Computed values

1. MoSeTe (space group P-6m2): rev-vdW-DF2 enthalpy of formation -0.4 eV per atom
2. Hf2ZrSnO8 (space group P1): GGA-PBEsol mean atomic volume 12 A^3/atom
3. ordered Cd1.5Mg0.5SnO4 (space group Pm), +2% (100) biaxial strain: SevenNet-l3i5 (machine-learned potential) E_strain 6.374 meV per atom, average of the two in-plane principal stresses (tension taken as positive) 3.861 GPa
4. ordered Ga0.5Al0.5As (space group F-43m): GGA-PBEsol mean atomic volume 23 A^3/atom
5. Ca2LaTaO6 (space group I4/m): GGA-PBEsol (remark: doubtful: it includes the strain energy of another functional's geometry) enthalpy of formation -3.0 eV per atom
6. spinel Cr2FeS4, at 5 GPa: GGA-PBE (remark: doubtful: the average over energy may be far from the value at the Fermi level itself, and can even change the other way) N(E) within ~0.4 eV of EF 0.481 states/eV per atom, spin polarisation in the vicinity of the Fermi level 83.33 %
7. HfTiSn2O8 (space group P3m1): WC calculated minimum direct band gap 3.741 eV
8. ordered MoSe1.25Te0.75 (space group Pm): PBE+D3(BJ) cell parameter a 5.808 Å, length of lattice vector b 3.360 Å, unit-cell parameter c 13.23 Å, ρ 7.472 g/cm^3, mean nearest-neighbour (NN) spacing 2.574 Å, β (conventional cell) 90.80 degrees
9. B2 MnNi, at 1.5 GPa: PBEsol+SOC magnetic moment 2.1 μB per atom
10. MnCo4 (space group R-3m): MACE-MPA-0 (machine-learned potential) enthalpy of formation 0.1 eV per atom
11. Nb2ZrBa3O9 (space group P-3m1): GGA-PBE mean atomic volume 14 A^3/atom
12. rhombohedral GeTe: PET-OMAD-S (machine-learned potential) mean atomic volume 26 A^3/atom [measured: GeTe (Fm-3m): volume = 26.81 Å³/atom (diffraction)]
13. VTiNb2O8 (space group Pmmm), -1.5% (001) biaxial strain: GGA-PBEsol longest Ti–X distance (X = first-shell neighbor) 2.039 Å, εzz (z normal to the (001) plane) 0.725 %
14. ordered Cd0.5Mg0.5CS3 (space group R-3), -0.5% (0001) biaxial strain: PET-MAD-S 1.6 (machine-learned potential) mean atomic volume 19 A^3/atom
15. A15 HgZr3: SevenNet-0 (machine-learned potential) mean atomic volume 22 A^3/atom [measured: volume = 21.48 Å³/atom (diffraction)]
16. ordered Hf0.5Zr0.25Ti0.25O2 (space group Cmm2), uniaxial [100] strain of -3%, laterally clamped: GGA-PBE calculated minimum direct band gap 2.590 eV
17. BiSbTe3 (space group Immm): DFT-LDA mean atomic volume 32 A^3/atom
18. LuSc5Ta2O14 (space group C2): GGA-PBEsol minimum first-shell distance around O 1.896 Å, longest O–X distance (X = first-shell neighbor) 2.307 Å
19. ErAgSn (space group F-43m): SevenNet-0 (machine-learned potential) mean atomic volume 25 A^3/atom
20. rutile HfO2, -2% uniaxial strain parallel to [100]: WC calculated bandgap energy 3.9 eV [measured: unstrained HfO2 (phase not stated): band gap = 5.65 eV (300 K)]
21. ordered Hf0.5Zr0.5S2 (space group P-3m1), +4.5% (0001) biaxial strain: SevenNet-l3i5+D3(BJ) (machine-learned potential) (remark: without LO-TO splitting) highest Γ-point phonon frequency 331 cm^-1
22. PbSi5C3Ge3 (space group P3m1): r²SCAN N(E) within ~0.4 eV of EF 0.126 states/eV per atom
23. Sn2CsAsBr2 (space group P-6m2): GGA-PBE mean atomic volume 35 A^3/atom
24. Ge2SSe, sheet: GGA-PBE cell parameter a 3.847 Å, mean nearest-neighbour (NN) spacing 2.470 Å, thickness between the outermost atoms 2.502 Å, minimum first-shell distance around Ge 2.402 Å, longest Ge–X distance (X = first-shell neighbor) 2.628 Å